DFT results

In experiments on unstrained VNi2 (Immm), the volume is 11.57 Å³/atom (diffraction). MEAM (force field) gives Pt2Mo-type VNi2 (Immm) (-2% uniaxial strain along [010]) (remark: doubtful: it relaxed to a cell whose proportions differ from the given one's by over 8%) a volume of 12 Å³/atom. DFT-r2SCAN predicts that Pb2ZrTiO6 (R3m) (under biaxial strain of -0.5% in the (0001) plane) has a volume of 13 Å³/atom. DFT-PBEsol predicts that WMo2Si6 (C222) (under biaxial strain of -0.75% in the (010) plane) has a volume of 13 Å³/atom. PBE+U predicts that Pr2Ni2O5 (Pbam) has a volume of 13 Å³/atom. Experiment gives BaTiS3 (P63/mmc) a volume of 22.92 Å³/atom (diffraction). DFT (LDA) gives BaTiS3 (Amm2) a volume of 21 Å³/atom. DFT (LDA) gives LiMg2Ge (Fm-3m) a volume of 18 Å³/atom. PET-MAD-S 1.6 (machine-learned potential) predicts that Sn2NF4Cl (Pmmm) has a volume of 20 Å³/atom. DFT-PBEsol gives Pt2GeSi (Pmn21) a volume of 16 Å³/atom. DFT-PBE gives WCrO4 (Cmmm) a volume of 11 Å³/atom. Measurements on YTe (Fm-3m) find a volume of 28.30 Å³/atom (diffraction). revPBE gives YTe (P-6m2) a volume of 30 Å³/atom. Experiment gives SiC (F-43m) a volume of 10.35 Å³/atom (diffraction). PET-OMat-S+D3(BJ) (machine-learned potential) predicts that 3C-SiC (F-43m) has a volume of 10 Å³/atom. SevenNet-0 (machine-learned potential) gives CuCrTe2 (P-4m2) a volume of 28 Å³/atom. DFT-PBEsol gives Li2NbBiO6 (R-3) (+1.5% strain applied along the [0001] axis) a volume of 11 Å³/atom. DFT-PBEsol predicts that HfZrTiN3 (P3m1) (-0.5% biaxial strain in the (0001) plane) has a volume of 11 Å³/atom. In the lab, unstrained Ta2O5 (Pmmm) shows a volume of 12.73 Å³/atom (diffraction). DFT-PBEsol predicts that Ta2O5 (Cmmm) (under biaxial strain of -2.4% in the (001) plane) has a volume of 13 Å³/atom. In the lab, unstrained AgCuS (Cmcm) shows a volume of 18.00 Å³/atom (diffraction). DFT-PBEsol predicts that AgCuS (Cmcm) (+1.2% strain applied along the [100] axis) has a volume of 18 Å³/atom.